Formation energy: theory against experiment

Ba2MgUO6 (Fm-3m). Calculations give -3.315 eV/atom with r2SCAN+U, -3.174 eV/atom with HSE06, -3.311 eV/atom with r2SCAN and -3.369 eV/atom with r2SCAN+rVV10. In the lab it is -3245.9 kJ/mol, or -3.3641 eV/atom (formation enthalpy, perovskite type, 298.15 K, solution calorimetry).

CaSiF6·2H2O (P21/c). Calculations give -2.615 eV/atom with r2SCAN. Experiment gives -3393 kJ/mol for CaSiF6(H2O)2, or -2.512 eV/atom (formation enthalpy, monoclinic, 298.15 K).

BaCl2 (Pnma). Calculations give -2.604 eV/atom with PET-OMAD-S (machine-learned potential) and -2.823 eV/atom with LDA. In the lab it is -860.1 kJ/mol, or -2.971 eV/atom (formation enthalpy, 298.15 K) and -205.6 kcal/mol, or -2.972 eV/atom (formation enthalpy, 298 K).

low-temperature argyrodite Cu8GeS6. Calculations give -0.249 eV/atom with r2SCAN+rVV10, -0.247 eV/atom with r2SCAN, -0.343 eV/atom with HSEsol and -0.33 eV/atom with HSE06. In the lab it is -425.9 kJ/mol, or -0.2943 eV/atom (formation enthalpy, α, 298 K, EMF) and -433.2 kJ/mol, or -0.2993 eV/atom (formation enthalpy, EMF with Cu4RbCl3I2 solid electrolyte).

B1 CaO. Calculations give -2.967 eV/atom with PBE, -3.211 eV/atom with r2SCAN0, -3.219 eV/atom with r2SCAN, -3.341 eV/atom with LDA, -3.217 eV/atom with r2SCANh, -3.025 eV/atom with PBE0, -2.999 eV/atom with HSE06 and -3.066 eV/atom with PBEsol. Measurements give -151.9 kcal/mol, or -3.294 eV/atom (formation enthalpy, cubic) and -151.7 kcal/mol, or -3.289 eV/atom (formation enthalpy, rock salt).

Am(OH)3 (P63/m). Calculations give -1.847 eV/atom with r2SCAN. In the lab it is -1343.6 kJ/mol, or -1.9894 eV/atom (formation enthalpy, 298.15 K, crystalline, from enthalpy of solution in 6 M HCl, solution calorimetry) and -1366.8 kJ/mol, or -2.0237 eV/atom (formation enthalpy, hexagonal, powder, 298.15 K, recalculated with revised Am metal dissolution enthalpy, solution calorimetry).

Li3In2 (R-3m). Calculations give -0.311 eV/atom with AM05, -0.333 eV/atom with PET-OMAD-S (machine-learned potential), -0.375 eV/atom with r2SCAN, -0.321 eV/atom with PET-OMat-S (machine-learned potential), -0.313 eV/atom with PBE, -0.317 eV/atom with vdW-DF-C09, -0.334 eV/atom with PBEsol and -0.34 eV/atom with LAK. In the lab it is -130.5 kJ/mol, or -0.2705 eV/atom (formation enthalpy, 298 K, solution calorimetry in liquid tin).

kochkarite (PbBi4Te7). Calculations give -0.287 eV/atom with HSE06+D3. Measurements give -253 kJ/mol, or -0.2185 eV/atom (formation enthalpy, 298 K) and -223 kJ/mol, or -0.193 eV/atom (formation enthalpy).